{"formula": "ScInGaAlO6", "sg": "No. 146", "xc": "SevenNet-l3i5 (machine-learned potential)", "bulk modulus B0 [GPa]": 184}
{"formula": "Nb5CN4", "sg": "I4/m", "case": "(110) surface, 19.7 Å film", "xc": "PBEsol", "density of states N(E) averaged over approximately EF ± 0.2 eV [states/eV per atom]": 0.395}
{"formula": "Cd7Ag", "sg": "No. 225", "xc": "PET-OMat-S (machine-learned potential)", "formation energy from the elements [eV atom⁻¹]": 0.00}
{"formula": "(110) chalcopyrite CuGaS2 surface", "sg": "No. 122", "case": "slab thickness = 9.4 Å", "xc": "r2SCAN", "remark": "doubtful", "shortest interatomic distance [Å]": 2.168}
{"formula": "NbMo2S3Se3", "sg": "No. 156", "xc": "PBE+D3(BJ)", "density of states N(E) averaged over approximately EF ± 0.4 eV [states/eV per atom]": 0.262}
{"formula": "TiTaC2", "sg": "R-3m", "case": "Zr substituting for Ta, 1 in 7", "xc": "rev-vdW-DF2", "remark": "doubtful: it includes the strain energy of another functional's geometry", "substitutional energy [eV]": -0.24}
{"formula": "(110) half-Heusler TiCoSb surface", "case": "slab thickness = 6.2 Å", "xc": "r2SCAN", "γ_surf [J m⁻²]": 1.94}
{"formula": "Rb2PtI6", "sg": "Fm-3m", "case": "Se substituting for I, 1 in 24", "xc": "HSE06", "remark": "doubtful", "theoretical width of the largest electronic gap close to EF [eV]": 0.450, "theoretical occupied-unoccupied gap [eV]": 0.450, "experiment": "undoped Rb2PtI6 (Fm-3m): optical gap 1.33 eV (powder)"}
{"formula": "WMoO6", "sg": "No. 103", "xc": "PBEsol", "remark": "doubtful", "electron band mass [m0]": 0.25}
{"formula": "(0001) hcp Rh surface", "sg": "No. 194", "case": "slab thickness = 10.8 Å", "xc": "LDA", "remark": "doubtful: it includes the strain energy of another functional's geometry", "γ_surf [J m⁻²]": 2.53}
{"formula": "(0001) PbTi3 surface", "sg": "No. 194", "case": "slab thickness = 4.7 Å", "xc": "PBE", "density of states N(E) averaged over approximately EF ± 0.2 eV [states/eV per atom]": 1.927}
{"formula": "InSbSe3", "case": "2D slab", "xc": "LDA", "remark": "doubtful: the gap is so narrow that the bands may be crossed or inverted", "theoretical band gap [eV]": 0.14}
{"formula": "Al2GaP2As", "sg": "P3m1", "case": "(11-20) surface, 5.9 Å film", "xc": "CHGNet 0.3.0+D3(BJ) (machine-learned potential)", "γ_surf [J m⁻²]": 0.75}
{"formula": "(11-20) RuCuAl4 surface", "sg": "No. 166", "case": "slab thickness = 4.1 Å", "xc": "PBE", "density of states N(E) averaged over approximately EF ± 0.2 eV [states/eV per atom]": 0.774}
{"formula": "Hf2GeSiO8", "sg": "No. 82", "xc": "HSE06@PBE", "theoretical band gap [eV]": 6.37}
{"formula": "Ni3Cu", "sg": "No. 12", "xc": "PET-OMat-S (machine-learned potential)", "cell volume per atom [Å³ per atom]": 11.0}